Computed values

AgAl (#187) / PBE / V/N: 16.9 Å^3/atom; vs expt.: AgAl (R-3m): volume = 17.18 Å³/atom (diffraction)
SnSi2O6 (C2), +2% uniaxial strain along [001], other dimensions held / PBEsol / mean NN distance: 1.664 Å / shortest Si nearest-neighbour distance: 1.626 Å / maximum first-shell bond length around silicon: 1.638 Å